{"formula": "LaZrN₂", "sg": "R3̄m, #166", "case": "(0001) in-plane biaxial strain of +2.25%", "xc": "r²SCAN", "density of states within about 0.2 eV of the Fermi level [states/eV per atom]": 0.262, "mean Fermi velocity [10⁵ m/s]": 7.553, "energy relative to the unstrained cell [meV/atom]": 13.78, "mean in-plane stress, positive in tension [GPa]": 6.740}
{"formula": "Sc₂Cu₂GeSiSb₂", "sg": "P4̄m2, #115", "xc": "r²SCAN", "elastic constant C33 [GPa]": 88.31, "elastic constant C44 [GPa]": 49.09, "Poisson's ratio (Hill average)": 0.289, "longitudinal speed of sound in a polycrystal [km/s]": 4.675, "transverse speed of sound in a polycrystal [km/s]": 2.546, "elastic Debye temperature [K]": 320.1}
{"formula": "Y₃Tl", "sg": "Pm3̄m, #221", "case": "(111) in-plane biaxial strain of -0.75%", "xc": "LDA", "lowest optical phonon at the zone centre (negative if imaginary) [cm⁻¹]": 87.26}
{"formula": "Hg₂Zn₃STe₄", "sg": "R3m, #160", "xc": "GGA-PBEsol", "energy of formation [eV/atom]": -0.29}
{"formula": "Mg₂Zn₂S₃Se", "sg": "P3m1, #156", "xc": "LDA", "volume [Å³/atom]": 20.9}
{"formula": "Ca₃La₆BC₂Sn₃", "sg": "C2/m, #12", "xc": "r²SCAN", "energy of formation [eV/atom]": -0.54}
{"formula": "ScFe₆Ge₄", "sg": "R3̄m, #166", "case": "ferromagnetic alignment", "xc": "HSE06", "net moment [μB/atom]": 1.49}
{"formula": "W₅Mo₇", "sg": "P2/m, #10", "case": "(001) in-plane biaxial strain of -1%", "xc": "r²SCAN", "longest distance from Mo to its first shell of neighbours [Å]": 2.763, "strain normal to the (001) plane [%]": 0.926}
{"formula": "SrCaNi₄F₁₂", "sg": "C2/m, #12", "case": "(001) in-plane biaxial strain of +1%", "xc": "CHGNet 0.3.0 (machine-learned potential)", "energy relative to the unstrained cell [meV/atom]": 0.532, "mean in-plane stress, positive in tension [GPa]": 0.649}
{"formula": "Zr₂Ge", "sg": "P4/nmm, #129", "xc": "GGA-PBEsol", "remark": "without LO-TO splitting", "top optical phonon [cm-1]": 253}
{"formula": "Y₂MnS₄", "sg": "Fd3̄m, #227", "case": "[001] axis strained uniaxially by +1%", "xc": "HSE06", "largest spin moment on one atom [μB]": 4.300}
{"formula": "GaB₄As₃PSb", "sg": "P1, #1", "case": "(100) in-plane biaxial strain of -1%", "xc": "r²SCAN", "mean electron mass [m_e]": 0.30}
{"formula": "TiAg₂Al", "sg": "Fm3̄m, #225", "xc": "HSE06", "density of states within about 0.2 eV of the Fermi level [states/eV per atom]": 0.410, "mean Fermi velocity [10⁵ m/s]": 5.385, "shear modulus (Hill average) [GPa]": 32.30, "Young's modulus (Hill average) [GPa]": 89.12, "elastic constant C11 [GPa]": 132.2, "elastic constant C12 [GPa]": 118.6}
{"formula": "In4PAs3", "sg": "Amm2", "xc": "PET-OMAD-S (machine-learned potential)", "energy of formation [eV/atom]": -0.20}
{"formula": "MgTi2B6", "sg": "P6/mmm", "xc": "PBEsol+DMFT", "largest lasting moment of a d shell in the paramagnet [μB]": 0.000, "largest instantaneous moment of a d shell [μB]": 1.550, "mass enhancement of the quasiparticles": 1.078}
{"formula": "Ba₂LaNbO₆", "sg": "C2/m, #12", "xc": "GGA-PBEsol", "energy of formation [eV/atom]": -3.15}
{"formula": "NbCoGe", "sg": "Pnma", "case": "+0.75% uniaxial strain along [001]", "xc": "PET-MAD-S 1.6 (machine-learned potential)", "volume [Å³/atom]": 14.0}
{"formula": "Ta2NbS6", "sg": "P-31m", "xc": "rev-vdW-DF2", "energy of formation [eV/atom]": -1.19}
{"formula": "C15 TaCo2", "sg": "Fd-3m", "xc": "r²SCAN", "net moment [μB/atom]": 1.04}
{"formula": "α-NbO2", "sg": "I41/a", "case": "-1% biaxial strain in the (001) plane", "experiment": "unstrained NbO2 (I41/a): volume 11.68 Å³/atom (diffraction)", "xc": "GGA-PBEsol", "volume [Å³/atom]": 11.5}
{"formula": "Ag7Pb3", "sg": "C2/m", "xc": "r²SCAN", "volume [Å³/atom]": 20.8}
{"formula": "BaGeF", "sg": "R3̄m, #166", "xc": "PET-MAD-S 1.6 (machine-learned potential)", "remark": "without LO-TO splitting", "top optical phonon [cm-1]": 250}
{"formula": "HfPd₄Al₃", "sg": "R3̄m, #166", "case": "(0001) in-plane biaxial strain of -3%", "xc": "PET-OMAD-S (machine-learned potential)", "energy relative to the unstrained cell [meV/atom]": 15.72, "mean in-plane stress, positive in tension [GPa]": -5.527}
{"formula": "Ti2P2O9", "sg": "P21/c", "case": "+1.6% uniaxial strain along [010]", "xc": "AM05", "computed smallest direct gap [eV]": 3.021}